Computed values

HSE06, on the structure from r2SCAN run on Li1 O2 Sc1 (I4_1/amd, No. 141) finished: high-frequency dielectric constant (HSE06) = 3.70
HSE06, on the structure from r2SCANh run on Er1 Na1 O6 Ti2 (Pmn2_1, No. 31) finished: high-frequency dielectric constant (HSE06) = 4.95
HSE06, on the structure from r2SCAN run on Ba3Lu4O9 (R3) finished: high-frequency dielectric constant (HSE06) = 3.76
HSE06, on the structure from r2SCAN+rVV10 run on Cl3 Cs1 Zn1 (C2/m, No. 12) finished: high-frequency dielectric constant (HSE06) = 2.63
HSE06, on the structure from r2SCANh run on Ba1 Ga2 Se6 Si1 (P1, No. 1) finished: high-frequency dielectric constant (HSE06) = 5.86
HSE06, on the structure from r2SCAN run on Ge1 O8 Ti3 (Cmmm, No. 65) finished: high-frequency dielectric constant (HSE06) = 5.50
HSE06, on the structure from r2SCAN+rVV10 run on wurtzite ZnTe (P6_3mc, No. 186) finished: high-frequency dielectric constant (HSE06) = 7.20; vs experimental value: ZnTe (sphalerite, F-43m): electronic permittivity = 7.28
HSE06, on the structure from r2SCAN+U run on FeNb2O6 (Pbcn) finished: high-frequency dielectric constant (HSE06) = 5.65
HSE06, on the structure from r2SCAN run on Hf3 O8 Zr1 (P1, No. 1) finished: high-frequency dielectric constant (HSE06) = 4.49
HSE06, on the structure from r2SCAN run on Zn2Te3O8 (C2/c) finished: high-frequency dielectric constant (HSE06) = 3.85
HSE06, on the structure from r2SCANh run on BaZr6O13 (P-1) finished: high-frequency dielectric constant (HSE06) = 4.01
HSE06, on the structure from r2SCAN run on O7 Sc2 Ti2 (C2/m, No. 12) finished: high-frequency dielectric constant (HSE06) = 3.95
HSE06, on the structure from r2SCANh run on ilmenite-type ZnTiO3 finished: high-frequency dielectric constant (HSE06) = 4.75
HSE06, on the structure from r2SCAN run on perovskite NdGaO3 finished: high-frequency dielectric constant (HSE06) = 4.24; vs experimental value: electronic permittivity = 4.08 (along b, 295 K, infrared generalized ellipsometry)
HSE06, on the structure from r2SCAN+rVV10 run on Ba1 O3 Sn2 (C2/c, No. 15) finished: high-frequency dielectric constant (HSE06) = 5.26
HSE06, on the structure from r2SCAN+U run on Fe1 O1 (C2/c, No. 15) finished: high-frequency dielectric constant (HSE06) = 4.90; vs experimental value: Fe1 O1 (rocksalt, Fm-3m): electronic permittivity = 9.6 (nonstoichiometric Fe1-xO, infrared)
HSE06, on the structure from r2SCAN+rVV10 run on K1 S2 Sb1 (C2/c, No. 15) finished: high-frequency dielectric constant (HSE06) = 5.13
HSE06, on the structure from r2SCAN+rVV10 run on B2 Mg1 O4 (C2/c, No. 15) finished: high-frequency dielectric constant (HSE06) = 2.83
HSE06, on the structure from r2SCAN+U run on Fe1 O7 Sb1 Y2 (Imma, No. 74) finished: high-frequency dielectric constant (HSE06) = 4.20
HSE06, on the structure from r2SCAN+rVV10 run on Ge2 S2 Se1 (Cc, No. 9) finished: high-frequency dielectric constant (HSE06) = 5.81
HSE06, on the structure from r2SCAN run on Ba2 Cu1 Lu1 O4 (P4/mmm, No. 123) finished: high-frequency dielectric constant (HSE06) = 3.88
HSE06, on the structure from r2SCAN+U run on O4 Ti1 V2 (Fd-3m, No. 227) finished: high-frequency dielectric constant (HSE06) = 5.96
HSE06, on the structure from r2SCAN+rVV10 run on Ga5As3Se3 (Cm) finished: high-frequency dielectric constant (HSE06) = 8.71
HSE06, on the structure from r2SCAN run on La2 O7 Sn2 (Fd-3m, No. 227) finished: high-frequency dielectric constant (HSE06) = 3.98
HSE06, on the structure from r2SCAN+rVV10 run on Al1 Ga3 Sb4 (P-43m, No. 215) finished: high-frequency dielectric constant (HSE06) = 12.65
HSE06, on the structure from r2SCAN run on Ca4 Hf1 N4 (P-1, No. 2) finished: high-frequency dielectric constant (HSE06) = 5.04
HSE06, on the structure from B3LYP run on cubic perovskite KNbO3 finished: high-frequency dielectric constant (HSE06) = 5.24; vs experimental value: electronic permittivity = 4.69
HSE06, on the structure from r2SCAN+rVV10 run on ScInSe3 (Cmc21) finished: high-frequency dielectric constant (HSE06) = 7.53
HSE06, on the structure from r2SCANh run on O8 Sn1 Ti3 (P2, No. 3) finished: high-frequency dielectric constant (HSE06) = 5.29
HSE06, on the structure from r2SCAN run on perovskite HoScO3 finished: high-frequency dielectric constant (HSE06) = 4.08
HSE06, on the structure from r2SCAN+D4 run on S1 Si1 (Pnma, No. 62) finished: high-frequency dielectric constant (HSE06) = 12.72
HSE06, on the structure from r2SCAN run on Cd2 Mg1 Te4 Zn1 (I-4, No. 82) finished: high-frequency dielectric constant (HSE06) = 6.53